hexagonal LaPrRh₆B₄ (P6/mmm) was studied in DFT-PBEsol, where its mean atomic volume equals 13 Å³/atom.
Within DFT-PBEsol, LaZn4 (Cmcm) is found to have a mean atomic volume of 19 Å³/atom. In experiments on it, the volume is 20.01 Å³/atom (296 K, diffraction).
tetragonal Cu₂CoBr₄ (I4̄2m) was studied in r2SCAN+rVV10, where its mean atomic volume equals 24 Å³/atom.
Within DFT-r2SCAN, monoclinic BaZrSn₂O₇ (C2) is found to have a mean atomic volume of 16 Å³/atom.
monoclinic Fe₅Co₂Ni₅ (C2/m) was studied in EAM (force field), where its mean atomic volume equals 11 Å³/atom.
monoclinic YCuSTe (P2₁/c) was studied in DFT-r2SCAN, where its mean atomic volume equals 22 Å³/atom.
Within HSE03, monoclinic MgNb₂C (Cm) is found to have a mean atomic volume of 16 Å³/atom.
Within PET-MAD-S 1.6+D3(BJ) (machine-learned potential), monoclinic Cd₄HgS₄Se (Cm) is found to have a mean atomic volume of 26 Å³/atom.
Within r2SCAN+D3(BJ), monoclinic In₂Al₃GaSe₆ (Cm) is found to have a mean atomic volume of 27 Å³/atom.
Within PET-OMat-S (machine-learned potential), Co3Pt3Ni2 (Immm) is found to have a mean atomic volume of 13 Å³/atom.
monoclinic Ag₂GeTe₃ (Cm) was studied in DFT-r2SCAN, where its mean atomic volume equals 31 Å³/atom.
tetragonal Sc₃PdNi₂ (P4/mmm) was studied in DFT-r2SCAN, where its mean atomic volume equals 16 Å³/atom.